{"formula": "intermetallic PtRhNiAl3", "sg": "P4mm, tetragonal", "case": "uniaxial strain ∥ [110]: +2.4%", "xc": "r²SCAN", "cell parameter a [angstrom]": 2.984, "unit-cell parameter c [angstrom]": 8.910, "density [g/cm^3]": 9.158, "average nearest-neighbor distance [angstrom]": 2.539, "shortest bond length from Pt to its first coordination sphere [angstrom]": 2.626, "distance from Pt to its farthest first-shell neighbor [angstrom]": 3.058}
{"formula": "Pb2Hg2S3Te", "sg": "R3m", "xc": "r²SCAN", "theoretical E_g^dir [eV]": 0.596}
{"formula": "Co2Ni9As", "sg": "P4/mmm", "case": "-2.4% biaxial strain in the (001) plane", "xc": "v2-sregTM", "magnetic moment [Bohr magnetons per atom]": 0.7}
{"formula": "ScSbSTe2", "sg": "Cm, monoclinic", "xc": "DFT-LDA", "DOS within ~0.2 eV of E_F [states/eV per atom]": 0.229}
{"formula": "intermetallic TiPt2Al", "sg": "P4/mmm, tetragonal", "case": "-3% (001) biaxial strain", "xc": "EAM (force field)", "remark": "doubtful: it relaxed to a cell whose proportions differ from the given one's by over 8%", "min. optical phonon freq. at Γ (imag. as negative) [1/cm]": 56.95}
{"formula": "Hf3Pd2Al3", "sg": "P-62m", "xc": "GGA-PBEsol", "E_form [eV/atom]": -0.5}
{"formula": "CsHP2MoO9", "sg": "P21/c, monoclinic", "xc": "r²SCAN", "volume per atom [Å^3/atom]": 16, "measured": "volume = 15.16 Å³/atom (diffraction)"}
{"formula": "iridium monophosphide (IrP)", "sg": "Pnma, orthorhombic", "xc": "LAK", "DOS within ~0.4 eV of E_F [states/eV per atom]": 0.333}
{"formula": "V5WRu4", "sg": "P4/mmm", "xc": "PET-OMat-S (machine-learned potential)", "volume per atom [Å^3/atom]": 14}
{"formula": "barium strontium niobium oxide (Ba3Sr2Nb4O15)", "sg": "P3m1, trigonal", "xc": "MS2", "remark": "doubtful: it includes the strain energy of another functional's geometry", "E_form [eV/atom]": -3.0}
{"formula": "intermetallic YScTi4Co2", "sg": "Pm, monoclinic", "xc": "r²SCAN", "cell parameter a [angstrom]": 5.974, "unit-cell edge length b [angstrom]": 3.132, "unit-cell parameter c [angstrom]": 7.758, "density [g/cm^3]": 5.159, "average nearest-neighbor distance [angstrom]": 2.478, "cell angle beta (conventional cell) [°]": 100.7}
{"formula": "SnCu2Zn3O6", "sg": "P31m", "xc": "r²SCAN", "volume per atom [Å^3/atom]": 12}
{"formula": "yttrium scandium selenide (YScSe)", "sg": "P4/nmm, tetragonal", "case": "(001) plane strained biaxially by +1.6%, remaining dimensions unchanged", "xc": "LAK", "theoretical band-gap energy [eV]": 0.0}
{"formula": "calcium chromium phosphide (Ca2CrP3)", "sg": "P-1, triclinic", "xc": "AM05", "DOS within ~0.4 eV of E_F [states/eV per atom]": 0.443}
{"formula": "SrAg2SnS3Se", "sg": "P1, triclinic", "xc": "HSE", "theoretical band-gap energy [eV]": 1.1}
{"formula": "intermetallic CaLaGaSn", "sg": "Amm2, orthorhombic", "xc": "GGA-PBEsol", "aggregate shear-wave velocity V_S [km s⁻¹]": 2.343, "Debye temperature from elastic wave velocities [K]": 254.2}
{"formula": "WSTe", "sg": "P2/m", "xc": "HSE", "remark": "doubtful: it includes the strain energy of another functional's geometry", "E_form [eV/atom]": -0.2}
{"formula": "Hf2Ni2Au", "sg": "P4/mbm", "xc": "GGA-PBEsol", "volume per atom [Å^3/atom]": 16}
{"formula": "intermetallic WMoRuNi", "sg": "Pmm2, orthorhombic", "case": "uniaxial strain ∥ [010]: -0.8%", "xc": "PET-OMat-S (machine-learned potential)", "volume per atom [Å^3/atom]": 14}
{"formula": "uranium copper silicide (UCu2Si2)", "sg": "P4/nmm, tetragonal", "xc": "HSE", "magnetic moment [Bohr magnetons per atom]": 0.4, "measured": "UCu2Si2 (I4/mmm): saturation moment per atom = 0.31 μB (single crystal, 4.2 K, magnetisation)"}
{"formula": "intermetallic CoPt2AgAl4", "sg": "Pmmm, orthorhombic", "xc": "MACE-MPA-0 (machine-learned potential)", "volume per atom [Å^3/atom]": 14}
{"formula": "intermetallic Ru2Ir9Co", "sg": "P4/mmm, tetragonal", "xc": "DFT-LDA", "remark": "doubtful", "magnetic moment [Bohr magnetons per atom]": 0.0}
{"formula": "InSbS2", "sg": "R3m, rhombohedral", "case": "-0.75% (0001) biaxial strain", "xc": "r²SCAN+rVV10", "hole conductivity effective mass (directional harmonic mean) [m0]": 0.502, "strain energy E_s [meV atom⁻¹]": 0.678, "avg. in-plane stress (+ = tension) [GPa]": -0.578}
{"formula": "intermetallic MgMnRu4Ga2", "sg": "Immm, orthorhombic", "xc": "r²SCAN", "magnetic moment [Bohr magnetons per atom]": 0.2}
{"formula": "Si3H12AlN", "sg": "R3m, rhombohedral", "xc": "rVV10", "min. optical phonon freq. at Γ (imag. as negative) [1/cm]": -114.6}
{"formula": "TaHfC2", "sg": "C2/m", "xc": "PET-MAD-S 1.6 (machine-learned potential)", "E_form [eV/atom]": -0.9}
{"formula": "intermetallic NbV2W9", "sg": "Immm, orthorhombic", "case": "sheared by +5.4% between the [010] and [001] axes", "xc": "r²SCAN", "average nearest-neighbor distance [angstrom]": 2.637, "shortest bond length from W to its first coordination sphere [angstrom]": 2.622, "distance from W to its farthest first-shell neighbor [angstrom]": 3.211}
{"formula": "Sn3GeS4Se4", "sg": "P2/m, monoclinic", "xc": "r²SCAN+D3(BJ)", "cell parameter a [angstrom]": 6.115, "unit-cell edge length b [angstrom]": 3.685, "unit-cell parameter c [angstrom]": 12.74, "density [g/cm^3]": 5.049, "average nearest-neighbor distance [angstrom]": 2.562, "cell angle beta (conventional cell) [°]": 90.72}
{"formula": "W3Au", "sg": "Pm-3n", "case": "+1.6% uniaxial strain along [111]", "xc": "AM05", "strain energy E_s [meV atom⁻¹]": 1.588, "tension-positive uniaxial stress [GPa]": 2.315}
{"formula": "lead strontium titanium oxide (PbSrTi2O6)", "sg": "P4/mmm, tetragonal", "case": "under 6 GPa", "xc": "optB88-vdW", "electron band mass [m0]": 0.61}
{"formula": "intermetallic VRu7", "sg": "Fm-3m, cubic", "xc": "r²SCAN", "E_form [eV/atom]": 0.0}
{"formula": "calcium iodide (CaI2)", "sg": "Pnma, orthorhombic", "xc": "HSE", "volume per atom [Å^3/atom]": 43}